| Crystal | Space group | Case | Method | Remark | Result | expt. |
|---|---|---|---|---|---|---|
| triclinic CsAuSe<sub>2</sub>O<sub>8</sub> | P-1 | - | r2SCAN+D3(BJ)-ATM | - | hole effective mass (harmonic mean over directions) 2.690 mₑ | - |
| W2NiAl3 | R-3m | -4.5% uniaxial strain along [0001] | rev-vdW-DF2 | - | lowest Γ-point phonon frequency excluding acoustic modes (imaginary reported as negative) 116.8 1/cm | - |
| cubic WO<sub>2</sub> | Fm-3m | (001) in-plane biaxial strain of -1% | r2SCAN meta-GGA | - | density ρ 12.16 g cm⁻³; mean NN distance 2.124 angstrom; distance from tungsten to the closest atom in its first coordination shell 2.124 angstrom; longest center-to-vertex distance in the W coordination polyhedron 2.124 angstrom; strain along the (001) plane normal 2.030 % | unstrained WO2 (monoclinic, P21/c): density = 10.8 g/cm³ (298 K) |
| TiCrNiAl | F-43m | -1.2% uniaxial strain along [001] | DFT (PBEsol) | without LO-TO splitting | highest phonon wavenumber at q = 0 (without LO–TO splitting) 338 1/cm | - |
| monoclinic Ga<sub>2</sub>AlPAs<sub>2</sub> | Cm | - | HSE06 hybrid DFT | - | theoretical lowest direct band-gap energy E<sub>dir</sub> 2.195 eV; hole effective mass (harmonic mean over directions) 0.210 mₑ | - |
| orthorhombic BaSr<sub>3</sub>H<sub>4</sub>P<sub>4</sub> | Imm2 | - | HSE06 hybrid DFT | - | theoretical lowest direct band-gap energy E<sub>dir</sub> 2.015 eV; hole effective mass (harmonic mean over directions) 0.568 mₑ | - |
| RbK2P | Fm-3m | - | TASK | - | effective mass of electrons 0.29 mₑ | - |
| CoSi | P63/mmc | - | AM05 | doubtful: it includes the strain energy of another functional's geometry | heat of formation -0.44 eV per atom | CoSi (P213): formation enthalpy = -100 kJ/mol (298 K) |
| Pt3S4Te2 | C2/m | - | rVV10 | - | Θ<sub>D</sub> (elastic) 210.1 K | - |
| Au2In2CuSb | R3m | - | HSE06 hybrid DFT | - | average volume per atom 22.4 Å^3/atom | - |
| 4H-SnS<sub>2</sub> | - | applied [0001]–[1-100] shear of +1.8% | HSE06+D3 | - | theoretical energy gap 2.35 eV | unstrained SnS2 (4-layer polytype, P63mc): band gap = 2.22 eV (optical absorption) |
| Zr8CuRuRh2 | I4/mmm | - | PET-OMAD-S (machine-learned potential) | - | heat of formation -0.42 eV per atom | - |